DFT results

| formula | symmetry | system | method | remark | result | observed |
|---|---|---|---|---|---|---|
| BiZnPTe | R-3m | +1% biaxial strain in the (0001) plane | HSE06+D3 | - | lattice constant a 4.172 Å; c lattice constant 41.56 Å; ρ 6.887 g/cm³; mean distance to the closest neighbouring atom 2.745 Å; minimum first-shell distance around Bi 2.993 Å; distance from Bi to its farthest first-shell neighbor 3.078 Å | - |
| CoPt<sub>6</sub>Sn | P4/mmm | - | DFT-PBEsol | - | elastic modulus C<sub>13</sub> 202.1 GPa; elastic modulus C<sub>33</sub> 313.8 GPa; elastic modulus C<sub>44</sub> 83.90 GPa; highest spin moment of any atom 2.168 Bohr magnetons; μ<sub>orb</sub> of the most magnetic element 0.049 Bohr magnetons; ν (Hill average) 0.359 | - |
| Sn<sub>2</sub>BO<sub>3</sub>Br | P321 | - | DFT-PBEsol | - | calculated min. direct gap 2.652 eV | - |
| IrMn | P4/mmm | +1% biaxial strain in the (001) plane | DFT (LDA) | - | average volume per atom 12.4 Å3/atom | unstrained IrMn (P4/mmm): volume = 13.53 Å³/atom (diffraction) |
| MgPd<sub>3</sub>Cu<sub>2</sub> | P-3m1 | +4.5% biaxial strain in the (10-10) plane | AM05 | doubtful: the k-mesh, or the interpolation on it, may be too coarse | DOS near E<sub>F</sub> (about ±0.2 eV) 0.243 states/eV per atom | - |
| Sr6AsP2At3 | C2/m | - | SCAN | doubtful | hole effective mass (harmonic mean over directions) 0.808 mₑ | - |
| B7NP6 | I-4m2 | -1.5% biaxial strain in the (001) plane | DFT-r2SCAN | - | (001) out-of-plane strain 0.644 % | - |
| YPd<sub>2</sub>Sn<sub>2</sub> | I4/mmm | - | DFT (LDA) | - | average volume per atom 20.8 Å3/atom | - |
| C<sub>34</sub>H<sub>20</sub>F<sub>4</sub>O<sub>2</sub> | P-1 | at 3 GPa | r²SCAN+D3(BJ) | without LO-TO splitting | highest optical phonon frequency at Γ 3262 cm^-1 | - |
| C18H10Te2 | P21/c | - | vdW-DF3-opt2 | - | calculated min. direct gap 1.927 eV | - |
| Ni<sub>2</sub>Ag<sub>2</sub>In<sub>5</sub>Bi | P3m1 | +3% biaxial strain in the (0001) plane | DFT-r2SCAN | - | DOS near E<sub>F</sub> (about ±0.2 eV) 0.414 states/eV per atom; strain energy per atom 12.01 meV atom⁻¹; average in-plane stress (σ<sub>xx</sub> + σ<sub>yy</sub>)/2 (tensile > 0) 2.940 GPa | - |
| ScPtAu7 | Imm2 | - | DFT-r2SCAN | - | ρ 17.14 g/cm³; mean distance to the closest neighbouring atom 2.816 Å; lattice constant a 4.206 Å; b 8.620 Å; c lattice constant 8.650 Å; average distance from the Sc site to its 12 nearest neighbors 2.892 Å | - |
| SnGeSe<sub>2</sub> | C2/m | +1% uniaxial strain along [0001] | DFT-r2SCAN | - | strain energy per atom 0.443 meV atom⁻¹; uniaxial stress (tension positive) 0.677 GPa | - |
| Mn<sub>3</sub>Fe<sub>3</sub>PtCo | P4mm | -0.75% biaxial strain in the (001) plane | DFT-PBEsol | doubtful | DOS near E<sub>F</sub> (about ±0.2 eV) 1.184 states/eV per atom; spin polarization near E<sub>F</sub> 6.20 %; highest spin moment of any atom 1.787 Bohr magnetons; strain energy per atom 1.384 meV atom⁻¹; average in-plane stress (σ<sub>xx</sub> + σ<sub>yy</sub>)/2 (tensile > 0) -2.863 GPa | - |
| CuCrCl<sub>3</sub>Br | P1 | - | DFT-HSE06 | not the ground state | average volume per atom 29.2 Å3/atom | - |
| ScPt<sub>2</sub>Ni | I4/mmm | - | DFT (LDA) | - | DOS near E<sub>F</sub> (about ±0.2 eV) 1.276 states/eV per atom; mean carrier speed at the Fermi energy 2.166 10⁵ m/s; spin polarization near E<sub>F</sub> -18.47 %; highest spin moment of any atom 0.174 Bohr magnetons | - |
| calcium astatide | P-3m1 | - | r²SCAN+D3(BJ) | doubtful | average electron effective mass 0.68 mₑ | - |
| Sc<sub>5</sub>PSe<sub>4</sub> | I4/m | - | DFT-r2SCAN | - | lattice constant a 8.635 Å; c lattice constant 5.427 Å; ρ 4.692 g/cm³; mean distance to the closest neighbouring atom 2.621 Å; minimum first-shell distance around Sc 2.522 Å; distance from Sc to its farthest first-shell neighbor 2.894 Å | - |
| Ti2SnP | P63/mmc | - | DFT-PBEsol | - | DOS near E<sub>F</sub> (about ±0.2 eV) 0.793 states/eV per atom | - |
| Cs<sub>2</sub>AgAuCl<sub>6</sub> | I4/mmm | +2.4% uniaxial strain along [001] | DFT-PBEsol | without LO-TO splitting | highest optical phonon frequency at Γ 326 cm^-1 | - |
| Cs<sub>2</sub>SnCl<sub>4</sub>I<sub>2</sub> | I4/mmm | - | DFT-HSE06 | - | calculated electronic band gap 2.60 eV | - |
| BaCaBi | P4/nmm | - | PBEsol+D3(BJ) | - | average volume per atom 35.3 Å3/atom | - |
| VW<sub>2</sub>S<sub>6</sub> | Cm | on the lattice of TaW2S6 | r²SCAN+D3(BJ) | - | mean distance to the closest neighbouring atom 2.386 Å; average distance from the V site to its 6 nearest neighbors 2.367 Å | - |
| Eu<sub>3</sub>MgPt<sub>4</sub> | P4/mmm | - | DFT-HSE06 | - | spin polarization near E<sub>F</sub> 41.98 %; highest spin moment of any atom 6.944 Bohr magnetons | - |
| TiPdSi | P-62m | - | HSEsol | - | lowest Γ-point phonon frequency excluding acoustic modes (imaginary reported as negative) 96.00 cm^-1 | - |
| SrPbMgH<sub>6</sub> | P3m1 | - | DFT-r2SCAN | - | average volume per atom 12.4 Å3/atom | - |
| C7H6ClN3O4S2 | P1 | - | DFT (LDA) | - | calculated electronic band gap 3.40 eV | - |
| Hf<sub>2</sub>Mn<sub>3</sub>Fe | R-3m | +2.25% biaxial strain in the (10-10) plane | DFT-r2SCAN | - | magnetic moment 0.79 Bohr magnetons per atom | - |
| L12-ordered AgCu<sub>3</sub> | - | - | DFT-HSE06 | doubtful | mean carrier speed at the Fermi energy 11.78 10⁵ m/s | - |
| Ru<sub>2</sub>Pd<sub>8</sub>Ga | C2/m | - | PET-OMat-S (machine-learned potential) | - | heat of formation -0.08 eV/atom | - |
| Pb<sub>4</sub>HgS<sub>3</sub>Se<sub>2</sub> | I4/mmm | - | DFT-HSE06 | - | absorption edge at α = 10 μm⁻¹ 1.703 eV; reflectivity at 589 nm 43.10 %; RI at 589 nm 4.527; imaginary refractive index (589 nm) 1.131; RI at 193 nm 1.039; imaginary refractive index (193 nm) 1.718 | - |
| NbAu | P4/mmm | - | DFT-r2SCAN | - | DOS near E<sub>F</sub> (about ±0.2 eV) 0.751 states/eV per atom; mean carrier speed at the Fermi energy 5.703 10⁵ m/s | - |